DFT results

As measured, SiO2 (P41212) has a volume of 14.35 Å³/atom (diffraction). Calculations on α-cristobalite SiO$_2$ in P4$_1$2$_1$2, #92 with r²SCAN yield a mean atomic volume of 14.4 A^3/atom.
In experiments on LaC2 (I4/mmm), the bulk modulus is 76.3 GPa (tetragonal CaC2-type, 300 K, synchrotron powder XRD in diamond anvil cell). With PET-OMat-S (machine-learned potential), we obtain for α-LaC$_2$ a B$_0$ of 90 GPa.
With GGA-PBEsol, we obtain for CrTiZrN3 in Imm2 (+1% biaxial strain in the (001) plane) a density of states N(E) averaged over approximately E$_F$ ± 0.2 eV of 0.366 states/eV per atom, a spin polarization near the Fermi level of -19.20 % and a largest local magnetic moment (spin contribution) of 2.434 μB.
Calculations on AgCs$_2$SbBr$_6$ double perovskite (-1% biaxial strain in the (001) plane) with r²SCAN yield a mean atomic volume of 35.0 A^3/atom.
With GGA-PBEsol, we obtain for monoclinic Ni$_2$PtFe in P2/m, #10 (+2.25% biaxial strain in the (010) plane) a maximum first-shell Ni–neighbour separation r$_{max}$ of 2.736 Å and a relative change in the (010) interplanar spacing of -2.950 %.
With r²SCAN+D3(BJ), we obtain for trigonal PtSnTe$_4$ in P3m1, #156 a mean atomic volume of 28.6 A^3/atom.
With r²SCAN, we obtain for Ge2Sb2Te5 in Cm a shortest Te–neighbor distance in the first coordination shell of 2.710 Å and a maximum first-shell Te–neighbour separation r$_{max}$ of 3.394 Å.
With GGA-PBEsol, we obtain for Mg2PdZn in P4/mmm a lowest q = 0 optical phonon frequency ν$_{opt}$ (minus sign if imaginary) of 98.44 1/cm.
With GGA-PBE, we obtain for trigonal V$_2$SSe$_3$ in P3m1, #156 (remark: doubtful: it includes the strain energy of another functional's geometry) a formation energy per atom of -0.73 eV atom⁻¹.
Calculations on Al3NPAs in P3m1 with LDA (remark: without LO-TO splitting) yield a highest-frequency Γ mode without LO–TO splitting of 676 1/cm.
Calculations on trigonal ZrWS$_3$Se in P3m1, #156 (+1.2% biaxial strain in the (0001) plane) with r²SCAN+D3(BJ) yield a unit-cell edge length a of 3.433 Å, a c of 12.40 Å, a crystal density of 5.908 g/cm^3, a ⟨d$_{NN}$⟩ of 2.520 Å, a shortest Se–neighbor distance in the first coordination shell of 2.570 Å and a maximum first-shell Se–neighbour separation r$_{max}$ of 2.570 Å.
With GGA-PBEsol, we obtain for wurtzite AlP (at 1 GPa) a mean atomic volume of 20.2 A^3/atom.